Computed values

- Ca2VWO6 (P21/c): r2SCAN+U modulus of rigidity (G) 87.1 GPa, Young's modulus E 221 GPa, Poisson's ratio 0.27, mass density 5.85 g/cc, bulk modulus 158 GPa, universal anisotropic index 0.19
- ordered Mg₀.₅Zn₀.₅Ag (Fm3̄m, No. 225): r²SCAN modulus of rigidity (G) 27.8 GPa, Young's modulus E 75.4 GPa, Poisson's ratio 0.36, mass density 7.66 g/cc, bulk modulus 88.3 GPa, universal anisotropic index 6.0
- Rh₂La₂Ge (C2/c, No. 15): r²SCAN modulus of rigidity (G) 23.5 GPa, Young's modulus E 65.0 GPa, Poisson's ratio 0.39, mass density 8.46 g/cc, bulk modulus 94.0 GPa, universal anisotropic index 1.1
- CH4Co2O7P2 (C2/c): r2SCAN+rVV10 modulus of rigidity (G) 33.2 GPa, Young's modulus E 87.7 GPa, Poisson's ratio 0.32, mass density 3.14 g/cc, bulk modulus 81.2 GPa, universal anisotropic index 0.40
- Al₂Ni₉Te (P4/mmm, No. 123): r²SCAN modulus of rigidity (G) 87.8 GPa, Young's modulus E 228 GPa, Poisson's ratio 0.30, mass density 8.49 g/cc, bulk modulus 189 GPa, universal anisotropic index 0.29
- ordered Sr₀.₅Ca₀.₅Ga (Amm2, No. 38): r²SCAN modulus of rigidity (G) 21.3 GPa, Young's modulus E 53.3 GPa, Poisson's ratio 0.25, mass density 3.83 g/cc, bulk modulus 34.5 GPa, universal anisotropic index 1.1
- TlNO3-III (Pnma): r²SCAN modulus of rigidity (G) 10.5 GPa, Young's modulus E 28.2 GPa, Poisson's ratio 0.34, mass density 5.87 g/cc, bulk modulus 28.6 GPa, universal anisotropic index 0.54 [measured: density = 5.55 g/cm³ (288 to 298 K), bulk modulus = 23.5 GPa]
- InPt₅P (P4/mmm, No. 123): r²SCAN modulus of rigidity (G) 65.9 GPa, Young's modulus E 180 GPa, Poisson's ratio 0.37, mass density 16.9 g/cc, bulk modulus 225 GPa, universal anisotropic index 1.2
- zirconium(III) nitride (ZrN) (P6₃/mmc, No. 194): r²SCAN modulus of rigidity (G) 155 GPa, Young's modulus E 388 GPa, Poisson's ratio 0.25, mass density 7.25 g/cc, bulk modulus 259 GPa, universal anisotropic index 0.30 [measured: ZrN (Fm-3m): shear modulus = 160 GPa, Poisson's ratio = 0.22 (sound velocity), density = 7.32 g/cm³ (theoretical density), bulk modulus = 248 GPa; ZrN (fcc, Fm-3m): Young's modulus = 510 GPa]
- Ti₅CO₂N₂ (R3̄m, No. 166): r²SCAN modulus of rigidity (G) 147 GPa, Young's modulus E 368 GPa, Poisson's ratio 0.26, mass density 5.30 g/cc, bulk modulus 252 GPa, universal anisotropic index 0.18
- Zr₄CaS₈ (R3̄m, No. 166): r²SCAN modulus of rigidity (G) 32.1 GPa, Young's modulus E 77.9 GPa, Poisson's ratio 0.21, mass density 3.57 g/cc, bulk modulus 40.0 GPa, universal anisotropic index 1.5
- Zr6ZnIn5 (Cmmm): r²SCAN modulus of rigidity (G) 49.8 GPa, Young's modulus E 128 GPa, Poisson's ratio 0.29, mass density 7.69 g/cc, bulk modulus 101 GPa, universal anisotropic index 1.3